Task: estimate the r²SCAN result for N1 Pb1 Sm3 (Pm-3m).
Answer: ρ_calc 9.25 g/cm^3, formation energy ΔEcp relative to the most competing phases -2 meV per atom and D(EF) 0.58 per eV per atom

Q: What does r²SCAN give for TiMnSb4 (I422)?
A: The maximum atomic magnetic moment μ_max is 3.77 Bohr magnetons, the magnetisation μ0M is 0.28 T, the unsigned degree of spin polarisation at EF is 50 % and the magnetic energy difference ΔE = E_other − EFM (lowest-energy other order) is 94.4 meV per magnetic atom.

Q: What does GGA-PBE give for wolframite-type MgMoO4 (P2/c)?
A: The cell volume per atom is 11.2 A^3/atom.
In the lab, MgMoO4 (C2/m) shows a volume of 13.23 Å³/atom (293 K, diffraction).

Task: estimate the r2SCAN+rVV10 result for O3 Rb1 Ru1 (R-3).
Answer: E_form -1.39 eV per atom

Q: What does r2SCAN+rVV10 give for Bi2 I1 O4 Sm1 (P4/mmm) (remark: 4f levels left out)?
A: The theoretical bandgap is 1.74 eV.

Q: What does r²SCAN give for CeFe2B2C (I4/mmm)?
A: The shear elastic modulus is 77 GPa and the elastic modulus (E) is 195 GPa.

Q: What does GGA-PBE give for bismuth niobate (BiNbO4) (Cc)?
A: The magnetization M is 0.00 μ_B/atom.

Q: What does r²SCAN give for Sr4Pt3Si5 (P-6m2)?
A: The ρ_calc is 6.43 g/cm^3, the formation energy ΔEcp relative to the most competing phases is 50 meV per atom, the cohesive energy Ec is 4.87 eV per atom and the D(EF) is 0.42 per eV per atom.

Q: What does r2SCAN+U give for Ac2AlTiO6 (C2/m)?
A: The maximum atomic magnetic moment μ_max is 0.68 Bohr magnetons, the magnetisation μ0M is 0.09 T and the magnetic energy difference ΔE = E_other − EFM (lowest-energy other order) is 1 meV per magnetic atom.

Q: What does r²SCAN give for Al1 B1 Ba1 O4 (R3c)?
A: The magnetization M is 0.00 μ_B/atom.

Task: estimate the r2SCAN+rVV10 result for Li1 Mn1 P1 (P4/nmm).
Answer: ρ_calc 3.71 g/cm^3, formation energy ΔEcp relative to the most competing phases 119 meV per atom, cohesive energy Ec 3.51 eV per atom and D(EF) 0.17 per eV per atom
When Li1 Mn1 P1 (Li1 Mn1 P1 type, P4/nmm) is measured, the density is 3.05 g/cm³ (measured density).

Q: What does r²SCAN give for Fe2 Na3 S4 (P-1)?
A: The ρ_calc is 2.57 g/cm^3 and the cohesive energy Ec is 3.72 eV per atom.
Experimentally, Fe2 Na3 S4 (Pnma) has a density of 2.71 g/cm³ (X-ray density, X-ray diffraction).

Task: estimate the GGA-PBE result for H2 Na2 O1 (Pmn2_1).
Answer: magnetization M 0.00 μ_B/atom

Q: What does GGA-PBE give for A15 Cr3Ir?
A: The ρ_calc is 11.36 g/cm^3, the formation energy ΔEcp relative to the most competing phases is 41 meV per atom, the cohesive energy Ec is 5.00 eV per atom and the D(EF) is 1.24 per eV per atom.

Q: What does r²SCAN give for C4 Cr4 U1 (I4/m) (nonmagnetic calculation)?
A: The E_form is -0.09 eV per atom.

Q: What does G0W0 with spin-orbit coupling give for ordered RbI1.5Br1.5 (Pmn2_1)?
A: The theoretical bandgap is 3.67 eV.